Simulation summary

Calculations on gamma-Sn$_{3}$N$_{4}$ with MACE-MPA-0 (machine-learned potential) yield a ΔH$_{f}$ of 0.1 eV/atom.

With GGA-PBE, we obtain for wurtzite BeO (P6$_{3}$mc) (+1.2% biaxial strain in the (0001) plane) a volume of 7 Å³/atom. In experiments on unstrained BeO (P63mc), the volume is 6.90 Å³/atom (diffraction).

With GGA-PBE, we obtain for Ga$_{3}$As$_{2}$Sb (I-4m2) a volume of 26 Å³/atom.

Calculations on Zn$_{2}$Cd$_{4}$SeTe$_{5}$ (Pmm2) (+0.8% biaxial strain in the (010) plane) with PBE0@PBE yield a theoretical smallest valence-to-conduction band gap at the same k-point of 2.031 eV.

With GGA-PBEsol, we obtain for MgScGaO$_{4}$ (R3m) (remark: without LO-TO splitting) a maximum zone-center phonon frequency (no LO-TO splitting) of 662 1/cm.

With vdW-DF-C09, we obtain for CoPt$_{3}$Ni$_{2}$Si$_{3}$ (P3m1) an electronic density of states near the Fermi level (within about 0.2 eV) of 0.881 states/eV per atom, a spin polarization ratio near the Fermi energy of -62.87 % and a largest local magnetic moment (spin contribution) of 1.795 Bohr magnetons.

With PET-OMAD-S (machine-learned potential), we obtain for Na$_{2}$CuClBr$_{2}$ (P3m1) a volume of 22 Å³/atom.

Calculations on TlSr2AsCl2 (P-6m2) with revPBE yield a ΔH$_{f}$ of -1.5 eV/atom.

With PET-MAD-S 1.6 (machine-learned potential), we obtain for Se (R-3) (remark: doubtful: it includes the strain energy of another functional's geometry) an energy difference ΔE with respect to the P3221 phase of 17.18 meV atom⁻¹.

Calculations on Ge (I4/mmm) with GGA-PBE yield an incompressibility of 45 GPa. In the lab, Ge (diamond cubic, Fd-3m) shows a bulk modulus of 77 GPa.

With WC, we obtain for NbWV$_{2}$O$_{8}$ (Cmm2) (+2.4% biaxial strain in the (100) plane) a net magnetization of 0.2 Bohr magnetons per atom.

Calculations on zinc-blende GaAs (F-43m) (at 4 GPa) with GGA-PBE yield a volume of 22 Å³/atom. In experiments on GaAs (F-43m) at ambient pressure, the volume is 22.59 Å³/atom (diffraction).

With GGA-PBEsol, we obtain for LuKTe2 (I4/mcm) (on the lattice of LuTlTe2) a theoretical bandgap energy of 1.4 eV.

Calculations on NaAgSe (P4/nmm) with r2SCAN+rVV10 yield a frequency of the lowest Γ-point optical mode (negative values denote imaginary frequencies) of 52.70 1/cm.

Calculations on wurtzite AlN with GGA-PBEsol (remark: without LO-TO splitting) yield a maximum zone-center phonon frequency (no LO-TO splitting) of 714 1/cm. Experimentally, AlN (F-43m) has a highest zone-centre phonon of 646 cm⁻¹ (film, infrared spectroscopic ellipsometry).

With r²SCAN, we obtain for an atomically thin sheet of TaTeSe (+2.4% uniaxial strain in its plane, at right angles to a shortest lattice vector) a work function Φ of 5.2 eV.